[DFT-r2SCAN] Sr3N2 (R-3c, No. 167) (remark: without LO-TO splitting): highest zone-center phonon frequency = 391 cm⁻¹
[PET-OMat-S (machine-learned potential)] SrCdBiF (P4/nmm), +2% uniaxial strain along [110] (remark: without LO-TO splitting): highest zone-center phonon frequency = 214 cm⁻¹
[SG4] B1 InP (remark: without LO-TO splitting): highest zone-center phonon frequency = 181 cm⁻¹ [experiment: InP (zinc blende, F-43m): highest zone-centre phonon = 305 cm⁻¹ (single crystal, 300 K, Raman scattering)]
[DFT-PBEsol] Ti2NiPt (P4mm, No. 99) (remark: without LO-TO splitting): highest zone-center phonon frequency = 272 cm⁻¹
[DFT-PBEsol] Rb2CdF2Cl2 (I4/mmm), at 4.5 GPa (remark: without LO-TO splitting): highest zone-center phonon frequency = 401 cm⁻¹
[DFT-PBEsol] Ca3Ga2As4 (C2/c), on the lattice of Ca3Ga2P4 (remark: without LO-TO splitting): highest zone-center phonon frequency = 303 cm⁻¹
[DFT-HSE06] Nb2Si (I4/mcm, No. 140) (remark: without LO-TO splitting): highest zone-center phonon frequency = 428 cm⁻¹
[PET-OMat-S (machine-learned potential)] Sr2Rh3Sn (R-3m) (remark: without LO-TO splitting): highest zone-center phonon frequency = 215 cm⁻¹
[PET-OMat-S+D3(BJ) (machine-learned potential)] NaCaP (F-43m, No. 216) (remark: without LO-TO splitting): highest zone-center phonon frequency = 243 cm⁻¹
[HSE12s] L12 MnNi3 (Pm-3m), +1.6% biaxial strain in the (001) plane, other dimensions held (remark: doubtful; without LO-TO splitting): highest zone-center phonon frequency = 277 cm⁻¹
[DFT-r2SCAN] Cu2ZnSnS4 (I-4), -1.2% biaxial strain in the (001) plane (remark: without LO-TO splitting): highest zone-center phonon frequency = 350 cm⁻¹ [experiment: unstrained Cu2ZnSnS4 (I-4): highest zone-centre phonon = 352 cm⁻¹ (single crystal, polarised Raman scattering)]
[DFT-r2SCAN] Cs2Ca2AsSb (P4mm, No. 99) (remark: without LO-TO splitting): highest zone-center phonon frequency = 205 cm⁻¹
[DFT-HSE06] InZn2 (C2/m) (remark: without LO-TO splitting): highest zone-center phonon frequency = 133 cm⁻¹
[DFT-HSE06] SrMgS2O8 (R-3), -1.5% biaxial strain in the (0001) plane (remark: without LO-TO splitting): highest zone-center phonon frequency = 1207 cm⁻¹
[PET-OMat-S (machine-learned potential)] CuVO3 (Cmcm, No. 63) (remark: without LO-TO splitting): highest zone-center phonon frequency = 949 cm⁻¹
[DFT-PBEsol] chalcopyrite AgAlS2 (I-42d, No. 122) (remark: without LO-TO splitting): highest zone-center phonon frequency = 435 cm⁻¹
[PET-OMat-S (machine-learned potential)] CoVO3 (Cmcm) (remark: without LO-TO splitting): highest zone-center phonon frequency = 928 cm⁻¹
[DFT-r2SCAN] MnCo3Ga4 (P4/mmm, No. 123), uniaxial [001] strain of +1% (remark: without LO-TO splitting): highest zone-center phonon frequency = 252 cm⁻¹
[HISS] Na2In2OSe3 (C2, No. 5), at the lattice parameters of Na2Ga2OSe3 (remark: without LO-TO splitting): highest zone-center phonon frequency = 600 cm⁻¹
[MACE-MPA-0 (machine-learned potential)] YNi4Ge (Cmmm, No. 65) (remark: without LO-TO splitting): highest zone-center phonon frequency = 294 cm⁻¹
[DFT-PBEsol] Ge2STe (Cm, No. 8) (remark: without LO-TO splitting): highest zone-center phonon frequency = 207 cm⁻¹
[DFT-PBEsol] Li2AuCu3 (P4/mmm), on the lattice of Pd2AuCu3 (remark: without LO-TO splitting): highest zone-center phonon frequency = 396 cm⁻¹
[DFT-r2SCAN] HgSe (P3_221, No. 154), uniaxially strained by -2.25% along [1-100], zero transverse strain (remark: without LO-TO splitting): highest zone-center phonon frequency = 225 cm⁻¹ [experiment: unstrained HgSe (F-43m): highest zone-centre phonon = 132 cm⁻¹ (far-infrared reflectivity)]
[optPBE-vdW] Kr (Pm-3n, No. 223), under 6 GPa pressure (remark: without LO-TO splitting): highest zone-center phonon frequency = 181 cm⁻¹